Calculated properties

Crystal & Space group & Case & Theory & Remark & Result & observed \\
\hline
TiKOSe & Pmm2 & - & PBEsol & - & density of states within about 0.2 eV of the Fermi energy 0.531 states/eV per atom; mean magnitude of the group velocity on the Fermi surface 1.931 10⁵ m/s; near-E$_{F}$ spin polarization 95.79 %; highest spin magnetic moment among all atomic sites 0.702 Bohr magnetons & - \\
Ni$_{5}$Sc & P6/mmm & +2.4% biaxial strain in the (10-10) plane & LDA & - & density of states within about 0.2 eV of the Fermi energy 1.037 states/eV per atom; near-E$_{F}$ spin polarization -38.48 %; highest spin magnetic moment among all atomic sites 0.384 Bohr magnetons & - \\
SnNiCuAg & R3m & at 20 GPa & r2SCAN & - & density of states within about 0.2 eV of the Fermi energy 0.352 states/eV per atom & - \\
PbKAs & P6$_{3}$/mmc & on the lattice of KHgAs & PBEsol & - & density of states within about 0.2 eV of the Fermi energy 0.491 states/eV per atom & - \\
Ni & Fm-3m & - & WC & - & density of states within about 0.2 eV of the Fermi energy 1.617 states/eV per atom; mean magnitude of the group velocity on the Fermi surface 2.961 10⁵ m/s; near-E$_{F}$ spin polarization -79.43 %; highest spin magnetic moment among all atomic sites 0.699 Bohr magnetons & ordered moment 0.6 μB (for Ni, reduced to saturation at 0 K) \\
MoTa$_{4}$S$_{10}$ & - & two-dimensional crystal, +0.8% biaxial strain in its plane & PBE & - & density of states within about 0.2 eV of the Fermi energy 0.513 states/eV per atom; elastic strain energy 1.944 meV per atom; average in-plane stress (tensile positive) 1.206 N/m & - \\
WVSe4 & P-6m2 & - & PBE+D3(BJ) & - & density of states within about 0.2 eV of the Fermi energy 0.258 states/eV per atom; near-E$_{F}$ spin polarization -30.96 %; highest spin magnetic moment among all atomic sites 0.846 Bohr magnetons & - \\
Er & Fm-3m & -0.8% uniaxial strain along [001] & PBEsol & - & density of states within about 0.2 eV of the Fermi energy 8.746 states/eV per atom; near-E$_{F}$ spin polarization -87.08 %; highest spin magnetic moment among all atomic sites 2.338 Bohr magnetons; elastic strain energy 0.101 meV per atom; uniaxial stress (tension positive) -0.109 GPa & unstrained Er (hcp, P63/mmc): ordered moment 9 μB (for Er, neutron diffraction) \\
InPdAu & F-43m & - & PBEsol & - & density of states within about 0.2 eV of the Fermi energy 0.441 states/eV per atom; mean magnitude of the group velocity on the Fermi surface 9.600 10⁵ m/s; unscreened plasma energy averaged over polarisation directions 7.466 eV; direction-averaged resistivity scaling figure of merit (ρ$_{0λ}$) 8.737 10⁻¹⁶ Ω m² & - \\
MnAl & Pm-3m & - & PBE & - & density of states within about 0.2 eV of the Fermi energy 0.976 states/eV per atom; mean magnitude of the group velocity on the Fermi surface 2.673 10⁵ m/s; near-E$_{F}$ spin polarization -81.57 %; highest spin magnetic moment among all atomic sites 1.847 Bohr magnetons & MnAl (τ, P4/mmm): ordered moment 1.94 μB (for Mn) \\
VPbGe$_{2}$ & P4/mmm & - & PBEsol & - & density of states within about 0.2 eV of the Fermi energy 0.531 states/eV per atom; mean magnitude of the group velocity on the Fermi surface 4.294 10⁵ m/s; near-E$_{F}$ spin polarization -0.92 %; highest spin magnetic moment among all atomic sites 1.444 Bohr magnetons & - \\
Ni$_{4}$PtFeMn$_{2}$ & Pmm2 & - & r2SCAN & - & density of states within about 0.2 eV of the Fermi energy 0.590 states/eV per atom; near-E$_{F}$ spin polarization -38.43 %; highest spin magnetic moment among all atomic sites 3.641 Bohr magnetons & - \\
BAl$_{3}$Sb$_{4}$ & Pmm2 & - & PBEsol & - & density of states within about 0.2 eV of the Fermi energy 0.271 states/eV per atom & - \\
PtSn4-type Sn$_{4}$Ir & - & - & PBE & - & density of states within about 0.2 eV of the Fermi energy 0.399 states/eV per atom & - \\
Zr4TaC5 & I4/mmm & - & PBEsol & - & density of states within about 0.2 eV of the Fermi energy 0.203 states/eV per atom & - \\
AlNb$_{2}$C MAX phase & P6$_{3}$/mmc & at 12 GPa & PBEsol & - & density of states within about 0.2 eV of the Fermi energy 0.369 states/eV per atom & - \\
TiZrN$_{2}$ & P4/mmm & - & r2SCAN & - & density of states within about 0.2 eV of the Fermi energy 0.407 states/eV per atom; mean magnitude of the group velocity on the Fermi surface 7.417 10⁵ m/s & - \\
PtIrSi$_{2}$ & Pmn2$_{1}$ & +0.5% uniaxial strain along [100] & r2SCAN & - & density of states within about 0.2 eV of the Fermi energy 0.123 states/eV per atom; elastic strain energy 0.268 meV per atom; uniaxial stress (tension positive) 1.183 GPa & - \\
CdCu & Pm-3m & +1.5% biaxial strain in the (001) plane, other dimensions held & r2SCAN & - & density of states within about 0.2 eV of the Fermi energy 0.254 states/eV per atom; mean magnitude of the group velocity on the Fermi surface 14.47 10⁵ m/s; elastic strain energy 4.895 meV per atom; ⟨σ$_{∥}$⟩ (tension positive) 3.083 GPa & - \\
AlAuTe$_{2}$ & R-3m & - & PBEsol & - & density of states within about 0.2 eV of the Fermi energy 0.454 states/eV per atom; mean magnitude of the group velocity on the Fermi surface 7.129 10⁵ m/s & - \\
Zn$_{4}$SSe$_{3}$ & Pmm2 & at 6 GPa & r2SCAN & doubtful: the average over energy may be far from the value at the Fermi level itself, and can even change the other way & density of states within about 0.2 eV of the Fermi energy 0.122 states/eV per atom & - \\
Nb$_{2}$Hf$_{2}$CN$_{3}$ & Pm & - & LDA & - & density of states within about 0.2 eV of the Fermi energy 0.278 states/eV per atom & - \\
HfMgSb$_{2}$ & R-3m & on the lattice of MgHfBi2 & LDA & - & density of states within about 0.2 eV of the Fermi energy 0.338 states/eV per atom; mean magnitude of the group velocity on the Fermi surface 5.607 10⁵ m/s & - \\
Fe3Co2 & I4/mmm & +2.25% biaxial strain in the (001) plane, other dimensions held & revPBE & - & density of states within about 0.2 eV of the Fermi energy 0.616 states/eV per atom; near-E$_{F}$ spin polarization -52.96 %; highest spin magnetic moment among all atomic sites 2.824 Bohr magnetons & - \\
Sn$_{2}$VSe$_{6}$ & P-3m1 & - & PBE+D3(BJ) & - & density of states within about 0.2 eV of the Fermi energy 0.365 states/eV per atom; near-E$_{F}$ spin polarization 69.04 %; highest spin magnetic moment among all atomic sites 1.450 Bohr magnetons & - \\
NiBaS$_{2}$ & P4/nmm & -1% uniaxial strain along [110] & RPBE & doubtful & density of states within about 0.2 eV of the Fermi energy 0.475 states/eV per atom & - \\
AgW$_{3}$ & P2/m & at 7.5 GPa & r2SCAN & - & density of states within about 0.2 eV of the Fermi energy 0.600 states/eV per atom & - \\
TaAl3 & Cmmm & on the lattice of TaW3 & PBEsol & - & density of states within about 0.2 eV of the Fermi energy 0.458 states/eV per atom; mean magnitude of the group velocity on the Fermi surface 6.723 10⁵ m/s; unscreened plasma energy averaged over polarisation directions 6.460 eV; direction-averaged resistivity scaling figure of merit (ρ$_{0λ}$) 9.043 10⁻¹⁶ Ω m² & - \\
Ru$_{2}$NbTa & P4/mmm & -1.2% biaxial strain in the (001) plane & PBE & - & density of states within about 0.2 eV of the Fermi energy 0.863 states/eV per atom; elastic strain energy 4.147 meV per atom; ⟨σ$_{∥}$⟩ (tension positive) -3.707 GPa & - \\
TiHf$_{3}$N$_{4}$ & Pm-3m & - & r2SCAN & - & density of states within about 0.2 eV of the Fermi energy 0.377 states/eV per atom; VRH shear modulus G 179.9 GPa; Hill-averaged Young's modulus 447.2 GPa; elastic stiffness c11 619.2 GPa; elastic stiffness c12 125.6 GPa; elastic stiffness c44 145.2 GPa & - \\
rutile WO$_{2}$ & - & -1.2% biaxial strain in the (001) plane & PBEsol & - & density of states within about 0.2 eV of the Fermi energy 0.263 states/eV per atom; elastic strain energy 7.293 meV per atom; ⟨σ$_{∥}$⟩ (tension positive) -8.476 GPa & - \\
Hf3V2N5 & Immm & on the lattice of Ti3V2N5 & PBEsol & - & density of states within about 0.2 eV of the Fermi energy 0.584 states/eV per atom & - \\